compound, symmetry, theory, volume [Å³/atom], lab value
rhombohedral Sr₇Zr₄Nb₄O₂₄ (strontium zirconium niobium oxide), R3, PBEsol, 13.5, -
SrLa2Bi2O2, I4/mmm, r2SCAN, 27.2, -
trigonal Ag₂GaAlO₄ (silver gallium aluminum oxide), P3̄m1, r2SCAN, 11.5, -
tetragonal Co₇Ni₈Ga intermetallic, I4/mmm, r2SCAN, 10.8, -
BaCaMgWN4, P-1, r2SCAN, 15.4, -
orthorhombic SnO (tin oxide), P2₁2₁2₁, r2SCAN, 19.6, SnO (P4/nmm): volume 17.48 Å³/atom (diffraction)
rhombohedral Li₆Mg₂SnSe₆ (lithium magnesium tin selenide), R3̄, r2SCAN, 19.9, -
triclinic Br4 Cl2 Ge1 Hf1, P1, r2SCAN, 32.5, -